First-principles data

crystal & symmetry & case & functional & remark & result & observed \\
\hline
rhombohedral Ga₃Co₃Ge & R3̄m, No. 166 & neutral Ge vacancy, vs. pure elements, 28 atoms/cell & PBEsol & - & formation energy 1.2 eV & - \\
monoclinic Ga₂Cu₂SeTe₃ & C2, No. 5 & Pb incorporated on the Ga sublattice, on 1 of 8 sublattice sites & r2SCAN+SOC & doubtful: it includes the strain energy of another functional's geometry & substitution energy 1.3 eV & - \\
monoclinic VCsSe₂(001) & C2/c, No. 15 & 10.6 Å slab & r2SCAN+D3(BJ)-ATM & - & electron affinity 3.9 eV & - \\
Ni2Au3CuSn6 & P-31m & (11-20) surface, 10.7 Å film & HSE06 & - & work function 4.4 eV & - \\
Ti3Zr2C2N3 & C2/m & (100) surface, 4.5 Å film & r2SCAN & - & work function 4.1 eV & - \\
hexagonal cesium magnesium tribromide (CsMgBr₃) & P6₃/mmc, No. 194 & - & HSE06 & - & volume 34 Å³/atom & - \\
Rb2BaSn2Se4 & C2/m & (010) surface, 8.5 Å film & r2SCAN & - & mean distance to the nearest neighbour 2.801 Å; distance between the film's outermost nuclei 9.000 Å; shortest distance between two atoms 2.531 Å & - \\
monoclinic AlGa₂N₃ & Cc, No. 9 & - & HSE06 & - & calculated widest gap near the Fermi level 3.978 eV; calculated gap between filled and empty levels 3.978 eV & AlGa2N3 (alloy, P63mc): band gap 4.09 eV (film, photoluminescence peak) \\
orthorhombic tantalum(V) oxide (Ta₂O₅) & Cmmm, No. 65 & Mo incorporated on the Ta sublattice, 12.5% Mo-doped & DD-RSH-CAM & - & net spin moment of the cell 1 μB; largest spin moment on one atom 0.559 μB & - \\
VCr5 & Cmmm & - & HSE06 & - & density of states within about 0.2 eV of the Fermi level 0.406 states/eV per atom & - \\
cubic In₃RuBa & Pm3̄m, No. 221 & neutral In vacancy, 40-atom supercell & r2SCAN & - & mean outward shift of the defect site's first shell of neighbours 0.084 Å; largest shift of a host atom 0.135 Å & - \\
In2MnZr2S6 & C2/m & Pb substituting for In, 1 in 6 & r2SCAN+rVV10 & not the ground state; doubtful: it includes the strain energy of another functional's geometry & substitution energy 0.4 eV & - \\
orthorhombic Sc₃S₄ & Cmmm, No. 65 & P incorporated on the S sublattice (4-fold site), 25% P-doped & WC & - & density of states within about 0.4 eV of the Fermi level 0.251 states/eV per atom & - \\
scheelite-type UGeO₄ & - & - & LDA (VWN) & - & largest spin moment on one atom 1.706 μB & - \\
monoclinic SrBa₅S₆ & C2/m, No. 12 & - & r2SCAN & - & formation energy -2.4 eV/atom & - \\
Mg2Pd4AuBi & R-3m & (11-20) surface, 4.5 Å film & HSE12s & - & calculated band gap 0.0 eV & - \\